| Crystal | Symmetry | Case | Functional | Result | experimental value |
|---|---|---|---|---|---|
| NbWAl6 | #123 | at 16 GPa | optB86b-vdW | D(E) averaged from about 0.2 eV below to about 0.2 eV above EF 0.408 states/eV per atom | - |
| ZrNiSi2 | Pmn21 | +1.6% biaxial strain in the (001) plane | LDA | D(E) averaged from about 0.2 eV below to about 0.2 eV above EF 0.265 states/eV per atom; E_strained − E_unstrained 6.922 meV atom⁻¹; ⟨σ∥⟩ (tension positive) 5.051 GPa | - |
| BaPt5 | #191 | -1.5% biaxial strain in the (0001) plane | PBEsol | D(E) averaged from about 0.2 eV below to about 0.2 eV above EF 0.624 states/eV per atom | - |
| Sr2HfNbO6 | P4/mmm | - | r2SCAN | D(E) averaged from about 0.2 eV below to about 0.2 eV above EF 0.243 states/eV per atom | - |
| bcc Fe | Im-3m | - | PBE | D(E) averaged from about 0.2 eV below to about 0.2 eV above EF 0.955 states/eV per atom; Fermi velocity averaged over the Fermi surface 3.901 10⁵ m/s; spin polarization near EF 41.09 %; maximum spin magnetic moment on a single atom 2.297 μB | ordered moment = 2.18 μB (for Fe, spin moment, 3d plus 4s, neutron diffraction) |
| AgGa | Pm-3m | on the lattice of IrGa | PBEsol | D(E) averaged from about 0.2 eV below to about 0.2 eV above EF 0.326 states/eV per atom; Fermi velocity averaged over the Fermi surface 10.02 10⁵ m/s | - |
| FePd2PtNi4 | #99 | +2.25% uniaxial strain along [001] | r2SCAN | D(E) averaged from about 0.2 eV below to about 0.2 eV above EF 0.973 states/eV per atom; spin polarization near EF -68.21 %; maximum spin magnetic moment on a single atom 3.263 μB; E_strained − E_unstrained 2.919 meV atom⁻¹; uniaxial normal stress (compression negative) 3.272 GPa | - |
| YGa2 | #191 | +3% uniaxial strain along [0001] | LAK | D(E) averaged from about 0.2 eV below to about 0.2 eV above EF 0.365 states/eV per atom; Fermi velocity averaged over the Fermi surface 6.960 10⁵ m/s; E_strained − E_unstrained 4.278 meV atom⁻¹; uniaxial normal stress (compression negative) 3.135 GPa | - |
| Hf2InC MAX phase | P63/mmc | - | WC | D(E) averaged from about 0.2 eV below to about 0.2 eV above EF 0.248 states/eV per atom | - |
| FeNi | R-3m | - | PBEsol | D(E) averaged from about 0.2 eV below to about 0.2 eV above EF 0.907 states/eV per atom; Fermi velocity averaged over the Fermi surface 3.450 10⁵ m/s; spin polarization near EF -46.89 %; maximum spin magnetic moment on a single atom 2.398 μB | FeNi (alloy, Fm-3m): ordered moment = 2.6 μB (for Fe, neutron diffuse scattering) |
| HfN | #194 | +1.6% uniaxial strain along [0001], other dimensions held | PBEsol | D(E) averaged from about 0.2 eV below to about 0.2 eV above EF 0.287 states/eV per atom | - |
| WSnS4 | #156 | - | r²SCAN+rVV10+SOC | D(E) averaged from about 0.2 eV below to about 0.2 eV above EF 0.240 states/eV per atom | - |